Calculated properties

Compound & Symmetry & Case & Functional & Result & experiment \\
\hline
tetragonal MgZr$_2$Ga$_2$ & #127 & - & r²SCAN & states at the Fermi level per eV per atom of its element (Zr 4d) 0.60; states at the Fermi level per eV per atom of its element (Ga 4s) 0.003; states at the Fermi level per eV per atom of its element (Ga 4p) 0.15 & - \\
Nb2Mn3Si & P63/mmc & - & r²SCAN & electrons per atom (filled shells, Nb 4d) 4.3; band centre from the Fermi level (filled shells, Nb 4d) -2.29 eV; electrons per atom (filled shells, Mn 3d) 5.9; band centre from the Fermi level (filled shells, Mn 3d) -2.00 eV; electrons per atom (filled shells, Si 3p) 3.1; band centre from the Fermi level (filled shells, Si 3p) -3.93 eV & - \\
rhombohedral La$_2$PdPt & #166 & - & r²SCAN & formation energy -1.02 eV/atom & - \\
cubic Pt$_3$Bi$_2$S$_2$ & #199 & - & r²SCAN & electrons per atom (filled shells, Pt 5d) 8.9; band centre from the Fermi level (filled shells, Pt 5d) -3.50 eV; electrons per atom (filled shells, Bi 6s) 1.9; band centre from the Fermi level (filled shells, Bi 6s) -11.30 eV; electrons per atom (filled shells, Bi 6p) 2.8; band centre from the Fermi level (filled shells, Bi 6p) -3.79 eV & - \\
orthorhombic La$_2$NiSb & #62 & - & r²SCAN+rVV10 & mean Bader charge (La) 1.25 e; mean Bader charge (Ni) -0.91 e; mean Bader charge (Sb) -1.59 e & - \\
cubic K$_3$Zn$_4$F$_{12}$ & #229 & - & r²SCAN & mean Bader basin volume (K) 16.8 Å³; mean Bader basin volume (Zn) 8.0 Å³; mean Bader basin volume (F) 13.6 Å³ & - \\
Ca2InTaO6 & C2/m & - & r²SCAN + spin-orbit coupling & valence spin splitting 0.00 meV; valence spin splitting coefficient α 0.00 eV Å; conduction spin splitting 0.00 meV; conduction spin splitting coefficient α 0.00 eV Å & - \\
BiCrF6 & R-3 & - & r²SCAN+U & volume 14.6 Å³/atom & - \\
Na2CeCu2Se4 & C2/m & - & r²SCAN & mean Bader basin volume (Na) 10.3 Å³; mean Bader basin volume (Ce) 18.9 Å³; mean Bader basin volume (Cu) 14.2 Å³; mean Bader basin volume (Se) 34.1 Å³ & - \\
hexagonal Sr$_7$H$_{12}$Cl$_2$ & #174 & - & r²SCAN & mean Bader basin volume (Sr) 18.7 Å³; mean Bader basin volume (H) 12.4 Å³; mean Bader basin volume (Cl) 29.0 Å³ & - \\
hexagonal ZnTi$_4$N$_2$S & #187 & - & r²SCAN & volume 12.6 Å³/atom & - \\
triclinic C$_{21}$H$_{16}$O & #2 & - & r²SCAN+rVV10 & nearest neighbours (C–H) 1.08 Å; nearest neighbours (C–C) 1.37 Å; nearest neighbours (C–O) 1.37 Å & - \\
triclinic RbKCo$_2$Br$_8$ & #1 & - & r²SCAN+U+rVV10 shifted to the HSE06 gap & calculated onset above band gap 0.03 eV; onset of direct absorption at 10 per μm 2.37 eV; direct absorption at 589 nm 0.00 per μm; efficiency of an ideal solar cell 0.5 μm thick by direct absorption 19.0 % & - \\
rhombohedral Sr$_2$MgIr & #160 & - & r²SCAN+rVV10 & permittivity at 633 nm (ε1) -4.4; permittivity at 633 nm (ε2) 13 & - \\
trigonal YAgCdCl$_6$ & #163 & - & r²SCAN+rVV10 shifted to the HSE06 gap & refractive index at 589 nm (across c) 1.89; refractive index at 589 nm (along c) 1.87 & - \\
rhombohedral Rb$_3$TaPo$_3$Se & #160 & - & r²SCAN shifted to the HSE06 gap + spin-orbit coupling & refractive index at 589 nm (across c) 2.85; refractive index at 589 nm (along c) 2.59 & - \\
monoclinic K$_2$NHS$_2$O$_7$ & #14 & - & r²SCAN & mean Bader charge (K) 0.91 e; mean Bader charge (N) -0.67 e; mean Bader charge (H) 0.46 e; mean Bader charge (S) 3.88 e; mean Bader charge (O) -1.34 e & - \\
monoclinic Ti$_2$Ir$_3$Zn$_2$ & #12 & recoil-free γ-ray resonance absorption by iridium-193 & r²SCAN & mean isomer shift against Ir metal 0.51 mm/s & - \\
cubic manganese hexafluorozirconate & - & - & r²SCAN+U & electron effective mass 11.00 m_e & - \\
Am4OBr6 & P63mc & - & r²SCAN+rVV10 & field gradient Vzz (O) 0.64 ×10²¹ V/m²; field gradient's asymmetry (O) 0.00; quadrupole coupling size (O) 0.395 MHz; highest NQR line (O) 0.119 MHz & - \\
La6Fe9Al5 & I4/mcm & - & r²SCAN & electrons per atom (filled shells, Al 3p) 2.4; band centre from the Fermi level (filled shells, Al 3p) -2.30 eV & - \\
rhombohedral NaScIn$_2$Br$_6$ & #146 & - & r²SCAN+rVV10 shifted to the HSE06 gap & refractive index at long wavelengths 2.07; electronic permittivity 4.27; refractive index at 589 nm 2.17; birefringence at long wavelengths 0.038; birefringence at 589 nm 0.049; Abbe number 14 & - \\
monoclinic Yb$_2$SnNbO$_6$ & #12 & - & r²SCAN & volume 14.3 Å³/atom & - \\
monoclinic RbBaFe$_2$Cl$_8$ & #12 & - & r²SCAN+U+rVV10 & states at the Fermi level 0.72 per eV per atom & - \\
MgAgAs-type LuPtSb & - & - & r²SCAN & energy above hull 0.0 meV/atom; cohesive energy 5.50 eV/atom; density 11.93 g/cm³; formation energy with spin-orbit coupling -1.298 eV/atom & - \\
orthorhombic caesium lead bromide & - & - & r²SCAN+rVV10 & volume 39.1 Å³/atom & volume = 39.66 Å³/atom (293 K, diffraction) \\
cubic Fr$_2$WI$_6$ & #225 & - & r²SCAN+U+rVV10 & mean Bader basin volume (Fr) 42.9 Å³; mean Bader basin volume (W) 16.6 Å³; mean Bader basin volume (I) 47.0 Å³ & - \\
orthorhombic CsClO$_2$ & #63 & - & HSE & calculated least direct gap 4.50 eV; calculated band gap with spin-orbit coupling 4.16 eV & - \\
tetragonal Co$_2$PdPt$_9$ & #123 & - & r²SCAN & nearest neighbours (Co–Pt) 2.70 Å; nearest neighbours (Pt–Pt) 2.73 Å; nearest neighbours (Pd–Pt) 2.75 Å & - \\
Sr2Ag3ZnGa4 & P-4m2 & - & r²SCAN & unscreened plasma energy of free electrons 5.44 eV; least unscreened plasma energy over polarisations 3.99 eV; lowest plasmon 11.64 eV; plasmonic quality −ε1/ε2 at 633 nm 1.0; sunlight absorbed by an opaque piece 29 %; daylight through a 10 nm film 33 % & - \\
orthorhombic Sc$_7$SbS$_5$ & #63 & - & r²SCAN & calculated band gap with spin-orbit coupling 0.00 eV & - \\
monoclinic SrLaNiRuO$_6$ & #7 & - & r²SCAN+U & shear modulus 71.2 GPa; Young's modulus 186 GPa; Poisson ratio 0.31; density 6.58 g/cm³; hydrostatic bulk modulus 160 GPa; universal anisotropy index 0.08 & - \\